Simulation summary

tetragonal Ge (germanium) (P4₃2₁2)
functional: PET-MAD-S 1.6 (machine-learned potential)
elastic stiffness coefficient c44: 43.84 GPa
polycrystalline Poisson's ratio ν (Hill average): 0.200
theoretical Vickers hardness (Hv, empirical model): 6.372 GPa
longitudinal wave velocity of the polycrystalline aggregate: 4.412 km/s
transverse sound velocity vt of the polycrystalline aggregate: 2.701 km/s
ΘD (elastic): 322.6 K
lab value: Ge (Fd-3m): Poisson's ratio 0.28, Knoop hardness 7.65 GPa, longitudinal speed of sound 5.18 km/s (293 K), transverse speed of sound 3.1 km/s (293 K), Debye temperature 362 K (below 4 K)

trigonal CoNiCu₂ (P3m1), -2.4% (0001) biaxial strain, out-of-plane dimension fixed
functional: LDA
total magnetic moment per atom: 0.4 μB/atom

tetragonal ordered CaHf₀.₅Zr₀.₅O₃ (I4/m), same cell size and shape as Sr₂HfZrO₆
functional: PBEsol
nearest-neighbor distance averaged over all atoms: 2.170 Å
average distance from the Ca site to its 8 nearest neighbors: 2.696 Å

3C-carborundum, (111) plane strained biaxially by -2%
functional: r²SCAN
strain energy per atom: 17.51 meV atom⁻¹
mean in-plane stress σ∥ (positive = tensile): -13.33 GPa

hexagonal ordered InSe₀.₇₅S₀.₂₅ (P6̄m2)
functional: LDA
calculated energy gap: 0.2 eV

tetragonal Ta₃TiVC₅ (I4mm), +2.25% [001] uniaxial strain, lateral dimensions fixed
functional: MACE-MPA-0 (machine-learned potential)
strain energy per atom: 10.56 meV atom⁻¹
σ_uniaxial (tensile > 0): 13.54 GPa

triclinic Sc₈InGaAl₂N₁₂ (P1̄)
functional: r²SCAN
mean atomic volume: 11 Å^3/atom

MoW3Se8, sheet, +1% biaxial strain in its plane
functional: r²SCAN
IP: 5.4 eV

orthorhombic Fe₂CoNi (Pmmm), (100) plane strained biaxially by +1%
functional: EAM (force field)
mean atomic volume: 12 Å^3/atom

monoclinic CdV₂O₆ (cadmium metavanadate) (C2/m), same cell size and shape as ZnV₂O₆
functional: PBEsol
nearest-neighbor distance averaged over all atoms: 1.753 Å
average distance from the Cd site to its 4 nearest neighbors: 2.230 Å

NbSSe, two-dimensional crystal, isotropic in-plane strain of +0.5%
functional: PBEsol
nearest-neighbor distance averaged over all atoms: 2.502 Å
thickness t measured between outermost atomic centres: 3.209 Å
shortest Nb nearest-neighbour distance: 2.454 Å
maximum distance from Nb to its first-shell neighbors: 2.599 Å

BiSbSe3, sheet
functional: PBEsol
IP: 5.6 eV

MnRhNiSi (F-43m)
functional: r²SCAN
total magnetic moment per atom: 1.2 μB/atom

CuPt-ordered In₀.₅Ga₀.₅Sb
functional: WC
DOS near EF (about ±0.2 eV): 0.021 states/eV per atom

tetragonal ordered Sr₀.₅Ca₀.₅CuSe₂ (P4/mmm)
functional: SevenNet-l3i5 (machine-learned potential)
minimum optical phonon frequency ω_min at the Γ point (imaginary modes negative): 46.51 cm⁻¹

PtPdSi2 (Pmc21), +3.6% biaxial strain in the (010) plane
functional: r²SCAN
remark: doubtful
strain energy per atom: 28.21 meV atom⁻¹